{"formula": "4H-SiC", "sg": "P63mc", "measured": "SiC (3C, F-43m): smallest direct gap 6.0 eV (298 K)", "xc": "r2SCAN meta-GGA", "calculated smallest direct gap [eV]": 3.790}
{"formula": "AgHfInS3", "sg": "Cmcm", "xc": "HSE06 hybrid DFT", "calculated smallest direct gap [eV]": 1.365}
{"formula": "As2Ba2Mg", "sg": "Cmc21", "xc": "HSE12s", "calculated smallest direct gap [eV]": 1.510}
{"formula": "AuCs2H5", "sg": "I4mm", "case": "(1 0 0) slab, film thickness 6.2 Å", "xc": "TASK", "remark": "doubtful", "calculated smallest direct gap [eV]": 3.043}
{"formula": "BaLaNO", "sg": "Pca21", "case": "(1 0 0) slab, film thickness 11.1 Å", "xc": "HSE06 hybrid DFT", "calculated smallest direct gap [eV]": 1.398}
{"formula": "CsRbPdSe2", "sg": "Imm2", "case": "(010) surface, 11.4 Å film", "xc": "HSE12", "calculated smallest direct gap [eV]": 1.903}
{"formula": "SnZrBr6", "sg": "R-3", "case": "(11-20) surface, 10.2 Å film", "xc": "HSE06 hybrid DFT", "calculated smallest direct gap [eV]": 2.917}
{"formula": "Cs3FH2", "sg": "Immm", "case": "(0 0 1) slab, film thickness 13.0 Å", "xc": "HISS+SOC", "calculated smallest direct gap [eV]": 3.820}
{"formula": "AgRbS3", "case": "(001)-oriented slab, thickness t ≈ 10 Å (ordered-cell indices)", "xc": "DFT-LDA", "calculated smallest direct gap [eV]": 1.354}
{"formula": "Al2GaN2P", "sg": "P3m1", "case": "(11-20) slab, film thickness 6.7 Å", "xc": "HISS", "calculated smallest direct gap [eV]": 2.324}
{"formula": "CoH6LiNa2", "sg": "Fm-3m", "case": "(1 1 0) slab, film thickness 9.9 Å", "xc": "SOGGA", "calculated smallest direct gap [eV]": 1.557}
{"formula": "Ba3N2OZn", "sg": "P4/mmm", "case": "(1 1 0) slab, film thickness 14.4 Å", "xc": "HSE06 hybrid DFT", "calculated smallest direct gap [eV]": 1.257}
{"formula": "Al3AsGaN3", "sg": "P3m1", "case": "(11-20) slab, film thickness 8.2 Å", "xc": "rev-vdW-DF2", "calculated smallest direct gap [eV]": 0.222}
{"formula": "GePb4Se5", "sg": "I4", "case": "(1 0 0) slab, film thickness 9.5 Å", "measured": "bulk GePb4Se5 (alloy, Fm-3m): band gap 0.35 eV (300 K)", "xc": "HSEsol", "calculated smallest direct gap [eV]": 1.582}
{"formula": "ordered Mg0.5Zn0.5S0.5Se0.5", "sg": "R3m", "case": "(11-20) slab, film thickness 8.0 Å", "xc": "HSE06@PBE", "calculated smallest direct gap [eV]": 3.538}
{"formula": "Lu2O2Se", "sg": "P-3m1", "case": "(11-20) slab, film thickness 7.4 Å", "xc": "HSE06 hybrid DFT", "calculated smallest direct gap [eV]": 2.924}
{"formula": "ordered W0.5Mo0.5S1.5Se0.5", "sg": "Cm", "xc": "evGW0@PBEsol", "calculated smallest direct gap [eV]": 1.918}
{"formula": "Cs4CuRbSb2", "sg": "R-3m", "xc": "HSE12", "calculated smallest direct gap [eV]": 1.786}
{"formula": "Ba2ThAg2Se5", "sg": "C2/m", "case": "(100) surface, 6.3 Å film", "xc": "HSE03", "calculated smallest direct gap [eV]": 1.082}
{"formula": "Br3CsZn", "sg": "C2/m", "case": "(0 0 1) slab, film thickness 11.6 Å", "xc": "HSEsol", "calculated smallest direct gap [eV]": 5.178}
{"formula": "ordered Ga0.6Al0.4Sb", "sg": "C2", "case": "(1 0 0) slab, film thickness 19.4 Å", "measured": "Ga0.6Al0.4Sb (alloy, F-43m): band gap 1.16 eV (300 K, cast ingot, p-type 8.6e17 to 2.8e18 cm-3, optical)", "xc": "HISS", "calculated smallest direct gap [eV]": 1.221}
{"formula": "BrO4Rb", "sg": "Pnma", "case": "(1 0 0) slab, film thickness 4.7 Å", "xc": "GGA-PBEsol", "calculated smallest direct gap [eV]": 3.833}
{"formula": "ordered MoS0.5Se0.5Te", "sg": "C2/m", "xc": "HSE06+D3", "calculated smallest direct gap [eV]": 1.615}
{"formula": "Mg2Zn3S4Se", "sg": "Imm2", "case": "(010) surface, 7.8 Å film", "xc": "HISS", "calculated smallest direct gap [eV]": 3.897}